Computed values

According to r²SCAN, MgTiB$_{4}$ (Pmmm, no. 47) has a mean density of states in a window of roughly ±0.4 eV centred on E$_{F}$ of 0.244 states/eV per atom.

According to PBE, TaMo (Pm$\bar{3}$m, no. 221) (superlattice period 1 + 1) has a mean density of states in a window of roughly ±0.4 eV centred on E$_{F}$ of 0.701 states/eV per atom.

According to r²SCAN, BaSr (Pm$\bar{3}$m, no. 221) has a mean density of states in a window of roughly ±0.4 eV centred on E$_{F}$ of 1.376 states/eV per atom.

According to LDA, SrAs (P$\bar{6}$2m, no. 189) (lattice fixed to that of SrP) (remark: doubtful) has a mean density of states in a window of roughly ±0.4 eV centred on E$_{F}$ of 0.091 states/eV per atom.

At the PBEsol level, Ag$_{3}$Rh (Pm$\bar{3}$m, no. 221) shows a mean density of states in a window of roughly ±0.4 eV centred on E$_{F}$ of 0.735 states/eV per atom, a highest Γ-point phonon frequency of the simulation cell of 201.8 cm-1 and a ΔH$_{mix}$ from the Fm$\bar{3}$m end members Rh and Ag of 237.7 meV per atom.

At the SCAN level, LaSnPb$_{2}$ (P4/mmm, no. 123) (remark: doubtful) shows a mean density of states in a window of roughly ±0.4 eV centred on E$_{F}$ of 0.523 states/eV per atom.

According to optB86b-vdW, Ru (Fm-3m) has a mean density of states in a window of roughly ±0.4 eV centred on E$_{F}$ of 1.098 states/eV per atom.

According to LDA, fcc Ca (Fm$\bar{3}$m, no. 225) has a mean density of states in a window of roughly ±0.4 eV centred on E$_{F}$ of 1.229 states/eV per atom, a modulus of rigidity (Hill average) of 7.70 GPa, a polycrystalline Young's modulus (Hill) of 20.35 GPa, a stiffness matrix element C11 of 23.79 GPa, a stiffness matrix element C12 of 16.65 GPa and a stiffness matrix element C44 of 12.80 GPa. As measured, Ca (Fm-3m) has a shear modulus of 7.85 GPa (fcc (A1)), a Young's modulus of 20.7 GPa, a C11 of 28 GPa, a C12 of 18.2 GPa and a C44 of 14 GPa (single crystal).

According to r²SCAN, Ba (Fm$\bar{3}$m, no. 225) has a mean density of states in a window of roughly ±0.4 eV centred on E$_{F}$ of 1.661 states/eV per atom.

At the LAK level, SnWO$_{4}$ (I4$_{1}$md, no. 109) shows a mean density of states in a window of roughly ±0.4 eV centred on E$_{F}$ of 0.442 states/eV per atom.

At the MS2 level, Ta$_{3}$Sb (Pm$\bar{3}$n, no. 223) shows a mean density of states in a window of roughly ±0.4 eV centred on E$_{F}$ of 0.493 states/eV per atom.

According to LDA, Ru$_{3}$Ir (Pm$\bar{3}$m, no. 221) has a mean density of states in a window of roughly ±0.4 eV centred on E$_{F}$ of 0.961 states/eV per atom.